{"formula": "CsRb2Au3P2", "sg": "R-3m", "xc": "SCAN", "conduction-band effective mass [m_e]": 0.37}
{"formula": "C1 Ge7", "sg": "Amm2", "case": "+1.6% biaxial strain parallel to (001), zero out-of-plane strain", "xc": "PBEsol", "remark": "without LO-TO splitting", "top zone-centre optical mode [cm-1]": 504}
{"formula": "ScBiO3", "sg": "R-3", "xc": "PET-MAD-S 1.6 (machine-learned potential)", "V/N [A^3/atom]": 14, "lab value": "ScBiO3 (C2): volume 13.73 Å³/atom (diffraction)"}
{"formula": "monoclinic Ga2S3", "sg": "Cc", "xc": "r2SCAN+D3(BJ)-ATM", "mean electronic dielectric constant ε∞": 5.460, "direction-averaged n(0)": 2.337, "lab value": "Ga2S3 (γ, F-43m): electronic permittivity 5.8 (298 K, infrared reflectivity)"}
{"formula": "Cr2 Hf1 N1", "sg": "P4/nmm", "xc": "OFR2", "V/N [A^3/atom]": 12}
{"formula": "LiYRhAs", "sg": "F-43m", "case": "on the lattice of LiYRhSb", "xc": "PBEsol", "remark": "without LO-TO splitting", "top zone-centre optical mode [cm-1]": 302}
{"formula": "S7 Se1 W3 Zr1", "sg": "P3m1", "xc": "r2SCAN+rVV10+SOC", "DOS near EF (about ±0.4 eV) [states/eV per atom]": 0.349}
{"formula": "SrLa2TiO6", "sg": "R-3", "xc": "PBEsol", "static dielectric constant ε0": 41}
{"formula": "Au1 Mg1 N1 Ni2", "sg": "P4/mmm", "xc": "r2SCAN", "ΔEf [eV per atom]": -0.2}
{"formula": "La1 Nb1 O8 Si2", "sg": "I-4m2", "xc": "sX-LDA", "computed VBM–CBM gap [eV]": 3.6}
{"formula": "Si2 Ti1 Zr1", "sg": "P2_1/m", "xc": "PBEsol", "V/N [A^3/atom]": 16}
{"formula": "As2 K1 Mg3 P1 Zn1", "sg": "Pmm2", "xc": "LDA", "remark": "doubtful", "conduction-band effective mass [m_e]": 0.25}